{"formula": "PdMn2YO6", "sg": "Cmmm", "xc": "r2SCAN", "maximum atomic magnetic moment μ_max [μ_B]": 3.11, "volume magnetization μ0M [T]": 0.73, "abs(P(EF)) [%]": 100, "energy by which FM order is favored over the best competing order [meV per magnetic atom]": 14}
{"formula": "Ag4IrO4", "sg": "I4/m", "xc": "r2SCAN", "maximum atomic magnetic moment μ_max [μ_B]": 1.03, "volume magnetization μ0M [T]": 0.00, "energy by which FM order is favored over the best competing order [meV per magnetic atom]": -94}
{"formula": "Cu2AlBS4", "sg": "Pc", "xc": "r2SCAN+rVV10", "E_form [eV per atom]": -0.70}
{"formula": "As3PTeS4", "sg": "P-1", "xc": "r2SCAN+D4", "net magnetic moment μ [μB per atom]": 0.00}
{"formula": "Hg3AsSe4Br", "sg": "P63mc", "xc": "HSEsol", "E_form [eV per atom]": -0.34}
{"formula": "calcium monophosphide", "sg": "P-62m", "xc": "r2SCAN", "E_form [eV per atom]": -1.28}
{"formula": "cubic barium stannate", "sg": "Pm-3m", "xc": "the RPA on formation and cohesion (on PBEsol's orbitals)", "remark": "from white Sn", "formation energy from exact exchange plus RPA correlation (EXX+RPA) [eV per atom]": -2.47}
{"formula": "CrAlO3", "sg": "R3c", "xc": "r2SCAN+U", "density ρ [g/cm3]": 4.62, "E_hull (compound itself excluded from the hull) [meV/atom]": 17}
{"formula": "Pd2Rh2Ti", "sg": "Cmmm", "xc": "r2SCAN", "E_form [eV per atom]": -0.56}
{"formula": "aluminum antimonate", "sg": "P21/c", "xc": "PBE", "volume per atom [Å^3/atom]": 10.7}
{"formula": "cesium magnesium phosphate", "sg": "P21/c", "xc": "r2SCAN", "volume per atom [Å^3/atom]": 17.1, "measured": "volume = 16.86 Å³/atom (200 K, diffraction)"}
{"formula": "H2Cl2O5", "sg": "Cm", "xc": "r2SCAN+D4", "E_form [eV per atom]": -0.24}
{"formula": "BaInO2Cl", "sg": "P4mm", "xc": "HSE06", "computed min. direct gap [eV]": 2.94}
{"formula": "La3Sn5", "sg": "Cmcm", "xc": "r2SCAN", "net magnetic moment μ [μB per atom]": 0.00}
{"formula": "Mn3TiTe4", "sg": "P-3m1", "xc": "r2SCAN", "maximum atomic magnetic moment μ_max [μ_B]": 4.43, "volume magnetization μ0M [T]": 0.00, "energy by which FM order is favored over the best competing order [meV per magnetic atom]": -117.1}
{"formula": "CsCuCl2", "sg": "R-3m", "xc": "r2SCAN+rVV10", "density ρ [g/cm3]": 3.61, "E_hull (compound itself excluded from the hull) [meV/atom]": 79, "E_coh [eV per atom]": 3.32}
{"formula": "OsWGe", "sg": "F-43m", "xc": "r2SCAN", "E_form [eV per atom]": 0.01}
{"formula": "ZrSc2S5", "sg": "C2/m", "xc": "r2SCAN", "density ρ [g/cm3]": 3.14, "E_hull (compound itself excluded from the hull) [meV/atom]": 21, "E_coh [eV per atom]": 5.59}
{"formula": "Au2PdMn6", "sg": "Immm", "xc": "r2SCAN", "maximum atomic magnetic moment μ_max [μ_B]": 3.97, "volume magnetization μ0M [T]": 0.00, "abs(P(EF)) [%]": 0.0, "energy by which FM order is favored over the best competing order [meV per magnetic atom]": -344}
{"formula": "HfPtLuKO6", "sg": "R3", "xc": "r2SCAN+rVV10", "net magnetic moment μ [μB per atom]": 0.00}
{"formula": "CoZrCaSi", "sg": "P4/nmm", "xc": "r2SCAN", "net magnetic moment μ [μB per atom]": 0.00}
{"formula": "zirconium(IV) nitride", "sg": "P4/mmm", "xc": "r2SCAN", "density ρ [g/cm3]": 5.87, "E_hull (compound itself excluded from the hull) [meV/atom]": 249, "Fermi-level density of states [per eV per atom]": 0.24, "measured": "Zr3N4 (cubic (c-Zr3N4), I-43d): density = 7.15 g/cm³"}
{"formula": "RbAgS", "sg": "P4/nmm", "xc": "r2SCAN", "density ρ [g/cm3]": 4.87, "E_coh [eV per atom]": 2.93}
{"formula": "In2ZnBr4", "sg": "P21", "xc": "HSE06", "computed min. direct gap [eV]": 3.42}